First-principles data

When Ni substituting for Co in Co (Fm-3m) (1 in 27) is calculated with r²SCAN, the density of states within about 0.4 eV of the Fermi level is 0.770 states/eV per atom, the spin polarisation near the Fermi level is -65.49 %, the net spin moment of the cell is 49.1 μB and the largest spin moment on one atom is 1.975 μB.

When Ga_Zn (site 5 of 7) in Zn7S4Se2Te (R3m) (1 in 21) is calculated with r²SCAN, the substitution energy is 1.77 eV.

We ran GGA-PBEsol on Ba2S3 (I4_1md) and found that its computed band gap is 1.50 eV.

When the (0001) hcp Li surface (20.0 Å film) is calculated with PET-OMat-S (machine-learned potential), the surface energy is 0.45 J/m².

We ran r²SCAN on In4Sb3N (P-43m) and found that its lattice constant a is 6.161 Å, its density is 5.954 g/cm³, its mean distance to the nearest neighbour is 2.477 Å and its mean distance from In to its nearest neighbour is 2.267 Å.

When As substituting for Se (next to 3 Bi) in a sheet of Bi3SbSe3Te3 (1 in 6) is calculated with GGA-PBE, the substitution energy is 1.49 eV.

We ran LDA on the (001) beta-NbNO surface (10.3 Å film) and found that its electron affinity is 5.43 eV.

We ran r2SCAN+rVV10 on Te_Mo[0] (site 4 of 4) in Mo4Se7Te (P3m1) (48-atom cell, from the pure elements) (remark: doubtful: it includes the strain energy of another functional's geometry) and found that its defect formation energy is 5.90 eV.

When the (001) ZrGeSi surface (C2/c) (6.8 Å film) is calculated with GGA-PBEsol, the work function is 3.66 eV.

We ran optB88-vdW on a freestanding sheet of Pb8SeS7 and found that its ionization potential is 4.60 eV.

We ran PET-OMAD-S+D3(BJ) (machine-learned potential) on AsP (R3m) and found that its shear modulus (Hill average) is 58.02 GPa and its Young's modulus (Hill average) is 139.6 GPa.

We ran HSE06@PBE on the (110) fluorite SrF2 surface (Fm-3m) (12.0 Å film) and found that its computed smallest direct gap is 7.533 eV.

When the (001) surface of Nb (Im-3m) (4.9 Å film) is calculated with LDA, the work function is 3.95 eV. Experiment gives it a work function of 4.02 eV (bcc, single crystal, (001) face).

We ran GGA-PBEsol on LaYHf2O7 (Imma) and found that its lattice constant a is 7.464 Å, its lattice constant b is 7.465 Å and its lattice constant c is 10.58 Å.

We ran r²SCAN on SnPb2CGe2 (P3m1) and found that its density of states within about 0.4 eV of the Fermi level is 0.227 states/eV per atom.

When Rh3AgCu4 (P3m1) is calculated with LDA (remark: doubtful), the largest spin moment on one atom is 0.000 μB.

We ran PBE+D3(BJ) on a freestanding sheet of 3R-ZrCl2 (R3m) (1 layer) and found that its electron affinity is 3.03 eV.

When Al_Sb[0] in In2AlSbAs2 (I-4m2) (under -3% of biaxial strain in the (001) plane (on the ordered crystal's own axes), 30-atom cell) is calculated with GGA-PBE, the mean outward shift of the defect site's first shell of neighbours is -0.133 Å and the largest shift of a host atom is 0.222 Å.

We ran PET-OMAD-S (machine-learned potential) on a neutral Ti vacancy (next to 8 Si and 4 Ti) in Ti8Si7Ge (P2/m) (32-atom cell, from the pure elements) (remark: doubtful) and found that its defect formation energy is 1.41 eV.

We ran GGA-PBE on the (11-20) La2FeAlO6 surface (R-3) (8.3 Å film) (remark: not the ground state) and found that its ionization potential is 4.78 eV.

We ran r²SCAN on Sb_Mg in KMgScN2 (P-4m2) (1 in 8) (remark: doubtful) and found that its net spin moment of the cell is 0.186 μB and its largest spin moment on one atom is 0.005 μB.

We ran GGA-PBE on a (11-20)-oriented film of ZrWC2 (about 9 Å thick (on the ordered crystal's own axes), with Ta for the outermost W) and found that its computed band gap is 0.00 eV.

When the (100) YSc4N5 surface (C2/m) (18.6 Å film) is calculated with GGA-PBE, the electron affinity is 3.25 eV.

When Re substituting for W in C15 HfW2 (Fd-3m) (1 in 16) is calculated with GGA-PBEsol (remark: doubtful: it includes the strain energy of another functional's geometry), the substitution energy is -0.59 eV.

When V_Ga[0] (next to 6 Ga, 4 Hf and 2 Ti) in HfTiGa4 (I-4m2) (24-atom cell) is calculated with GGA-PBE, the density of states within about 0.4 eV of the Fermi level is 0.444 states/eV per atom.

When the (11-20) CoZnAsBr surface (R3m) (5.3 Å film) is calculated with LDA, the surface energy is 0.47 J/m².

When PbSi5Ge6 (P3m1) is calculated with GGA-PBE, the density of states within about 0.4 eV of the Fermi level is 0.103 states/eV per atom.

When V_La[0] (site 1 of 3) in La3YO6 (P3m1) (30-atom cell, from the pure elements) is calculated with GGA-PBE, the defect formation energy is 12.23 eV.

When InGaAlP3 (Cm) is calculated with PET-MAD-S 1.6 (machine-learned potential), the lowest optical phonon at the zone centre (negative if imaginary) is 82.36 cm⁻¹.

When the (110) surface of zinc-blende BP (F-43m) (6.4 Å film) is calculated with vdW-DF-C09, the computed smallest direct gap is 1.514 eV. Measurements on BP (F-43m) find a smallest direct gap of 4.25 eV (film, photo- and electroreflectance).

When N_O in HfZrCO (R3m) (1 in 7) is calculated with GGA-PBEsol, the density of states within about 0.4 eV of the Fermi level is 0.282 states/eV per atom.

We ran GGA-PBEsol on the (10-10) CdI2-type PdTe2 surface (10.5 Å film) and found that its work function is 4.85 eV.